DFT results

compound	symmetry	case	theory	remark	result	measured
TiRuAgAl	I-4m2	-	DFT (r2SCAN)	-	lattice parameter along the a axis 3.748 Å; unit cell dimension c 8.589 Å; mass per unit volume 7.811 g/cm³; mean NN distance 2.650 Å; separation of the closest pair of atoms 2.650 Å	-
orthorhombic CuGeO3	Pmma	-	r²SCAN+rVV10	not the ground state	lattice parameter along the a axis 8.185 Å; unit-cell parameter b 2.939 Å; unit cell dimension c 4.843 Å	a = 8.47, b = 2.941, c = 4.81 Å (diffraction, on the paper's own axes)
BiInCa₂N	P4/mmm	-	DFT (r2SCAN)	-	lattice parameter along the a axis 4.940 Å; unit cell dimension c 4.670 Å	-
AuBa₈N₂	P1̄	carbon on the nitrogen site (C(N)), 1 in every 6 substituted	DFT (PBEsol)	-	lattice parameter along the a axis 7.294 Å; unit-cell parameter b 9.228 Å; unit cell dimension c 9.257 Å; avg. dopant–NN distance (4 neighbors) 2.531 Å; relative change in volume per atom -0.124 %	-
In₃Ca	P6₃/mmc	hafnium on the calcium site (Hf(Ca)), 1 in every 6 substituted	DFT (r2SCAN)	-	lattice parameter along the a axis 6.676 Å; unit cell dimension c 5.208 Å; avg. dopant–NN distance (12 neighbors) 3.234 Å; relative change in volume per atom -3.026 %	-
Fe₃ZrGe₂	P6₃/mmc	-	DFT (r2SCAN)	-	lattice parameter along the a axis 4.000 Å; unit cell dimension c 12.62 Å	-
Cu₃NiPt₂	C2/m	iron on the platinum site (Fe(Pt)), 1 in every 12 substituted	DFT (r2SCAN)	-	lattice parameter along the a axis 8.595 Å; unit-cell parameter b 2.667 Å; unit cell dimension c 7.255 Å; avg. dopant–NN distance (12 neighbors) 2.605 Å; relative change in volume per atom -0.485 %	-
LaBiO2Te	I4mm	-	hybrid DFT (HSE06)	-	lattice parameter along the a axis 4.049 Å; unit cell dimension c 12.87 Å; mass per unit volume 7.986 g/cm³; mean NN distance 2.561 Å; separation of the closest pair of atoms 2.315 Å	-
ZnMg₂O₃	P3̄m1	silver on the zinc site (Ag(Zn)), 1 in every 4 substituted	DFT (r2SCAN)	-	lattice parameter along the a axis 3.027 Å; unit cell dimension c 7.407 Å; avg. dopant–NN distance (6 neighbors) 2.254 Å; relative change in volume per atom 3.022 %	-
Fe₄Cs₇F₁₅	P2₁/c	aluminum on the iron site (Al(Fe)) (site 1 of 2), 1 in every 8 substituted	DFT (r2SCAN)	-	lattice parameter along the a axis 7.888 Å; unit-cell parameter b 11.02 Å; unit cell dimension c 11.61 Å; avg. dopant–NN distance (6 neighbors) 1.828 Å; relative change in volume per atom -0.779 %	-
Cr₃As	Pm3̄n	-	DFT (r2SCAN)	-	lattice parameter along the a axis 4.539 Å	-
Nb₅Se₄	I4/m	lutetium on the niobium site (Lu(Nb)) (12-fold site), 1 in every 15 substituted	DFT (r2SCAN)	-	lattice parameter along the a axis 10.01 Å; unit cell dimension c 3.453 Å; avg. dopant–NN distance (12 neighbors) 2.943 Å; relative change in volume per atom 1.386 %	-
Sr₂Sb₂O₇ weberite	-	-	DFT (r2SCAN)	-	lattice parameter along the a axis 7.483 Å; unit-cell parameter b 10.40 Å; unit cell dimension c 7.714 Å	a = 7.456, b = 10.371, c = 7.686 Å (powder, on the paper's own axes)
W2MoVSe8	Pmm2	-	r²SCAN+rVV10	-	lattice parameter along the a axis 3.306 Å; unit-cell parameter b 12.94 Å; unit cell dimension c 5.738 Å	-
hexagonal Pd₂Ge	-	-	DFT (r2SCAN)	-	lattice parameter along the a axis 6.682 Å; unit cell dimension c 3.500 Å	a = 6.712, c = 3.408 Å (Fe2P type)
GeSb₂Se₂Te₂	Cm	iodine on the tellurium site (I(Te)) (next to 3 Sb), 1 in every 12 substituted	rVV10	-	lattice parameter along the a axis 7.343 Å; unit-cell parameter b 4.252 Å; unit cell dimension c 27.24 Å; avg. dopant–NN distance (3 neighbors) 3.248 Å; relative change in volume per atom 0.981 %	-
Zn₅CdTe₆	P3m1	aluminum on the zinc site (Al(Zn)) (site 4 of 5), 1 in every 15 substituted	DFT (r2SCAN)	-	lattice parameter along the a axis 4.411 Å; unit cell dimension c 21.36 Å; avg. dopant–NN distance (4 neighbors) 2.683 Å; relative change in volume per atom 1.251 %	-
InPd₂	Pnma	nickel on the palladium site (Ni(Pd)) (site 1 of 2), 1 in every 16 substituted	DFT (r2SCAN)	-	lattice parameter along the a axis 5.622 Å; unit-cell parameter b 4.225 Å; unit cell dimension c 8.257 Å; avg. dopant–NN distance (12 neighbors) 2.828 Å; relative change in volume per atom -1.046 %	-
Pd₄Sr₂PSb₃	P4̄m2	arsenic on the phosphorus site (As(P)), 1 in every 4 substituted	DFT (r2SCAN)	-	lattice parameter along the a axis 4.612 Å; unit cell dimension c 10.51 Å; avg. dopant–NN distance (4 neighbors) 2.714 Å; relative change in volume per atom 0.438 %	-
AlInNi₂Pd₂Ti₂	P4̄m2	lithium on the palladium site (Li(Pd)), 1 in every 8 substituted	DFT (r2SCAN)	-	lattice parameter along the a axis 4.285 Å; unit cell dimension c 6.298 Å; avg. dopant–NN distance (13 neighbors) 2.769 Å; relative change in volume per atom -0.549 %	-
HfZrNbS6	-	sheet	DFT (r2SCAN)	-	lattice parameter along the a axis 6.185 Å; distance between the outermost atomic planes 2.942 Å	-
Cd₂RaP₂	I4/mmm	-	DFT (r2SCAN)	-	lattice parameter along the a axis 4.306 Å; unit cell dimension c 13.94 Å	-
ZrGe	C2/c	-	DFT (r2SCAN)	-	lattice parameter along the a axis 3.825 Å; unit-cell parameter b 10.14 Å; unit cell dimension c 3.867 Å; mass per unit volume 7.253 g/cm³; mean NN distance 2.684 Å; avg. distance from Ge to its 9 NNs 2.794 Å	-
RhTeCl	C2/m	-	r²SCAN+D3(BJ)	-	lattice parameter along the a axis 13.02 Å; unit-cell parameter b 3.667 Å; unit cell dimension c 6.663 Å; mass per unit volume 6.332 g/cm³; mean NN distance 2.530 Å; ∠(a, c) of the conventional cell 118.7 degrees	b = 3.64 Å (X-ray diffraction, on the paper's own axes)
InGaZnO4	R3m	Ge substituting for Zn, 1 in 4	DFT (r2SCAN)	-	lattice parameter along the a axis 3.320 Å; unit cell dimension c 26.26 Å; avg. dopant–NN distance (4 neighbors) 2.139 Å; relative change in volume per atom 2.532 %	-
Ti₂ScYO₇	C2	nitrogen on the oxygen site (N(O)) (site 3 of 4), 4.76% N-doped	DFT (r2SCAN)	-	lattice parameter along the a axis 6.604 Å; unit-cell parameter b 9.075 Å; unit cell dimension c 5.193 Å; avg. dopant–NN distance (2 neighbors) 1.908 Å; relative change in volume per atom 0.150 %	-
NbTaAsP	P1	titanium on the niobium site (Ti(Nb)) (next to 2 As and 4 P), 1 in every 12 substituted	DFT (PBEsol)	-	lattice parameter along the a axis 3.370 Å; unit-cell parameter b 3.371 Å; unit cell dimension c 17.34 Å; avg. dopant–NN distance (6 neighbors) 2.539 Å; relative change in volume per atom -0.152 %	-
Cu₂LaP₂	I4/mmm	-	DFT (r2SCAN)	-	lattice parameter along the a axis 3.900 Å; unit cell dimension c 11.22 Å; mass per unit volume 6.384 g/cm³; mean NN distance 2.508 Å; separation of the closest pair of atoms 2.352 Å	-
Ti3VC2	P63/mmc	-	DFT (r2SCAN)	-	lattice parameter along the a axis 3.002 Å; unit cell dimension c 18.96 Å	-
Nb5Te4	I4/m	-	DFT (PBEsol)	-	lattice parameter along the a axis 10.28 Å; unit cell dimension c 3.630 Å	a = 10.231, c = 3.719 Å (Ti5Te4 type)
Ga₂MnSrGe	P2/m	aluminum on the gallium site (Al(Ga)), 1 in every 12 substituted	DFT (r2SCAN)	doubtful	lattice parameter along the a axis 4.699 Å; unit-cell parameter b 4.718 Å; unit cell dimension c 4.721 Å; avg. dopant–NN distance (2 neighbors) 2.376 Å; relative change in volume per atom -0.288 %	-
Zn₄AuPtLa₂	Amm2	-	DFT (r2SCAN)	-	lattice parameter along the a axis 7.058 Å; unit-cell parameter b 4.544 Å; unit cell dimension c 10.06 Å	-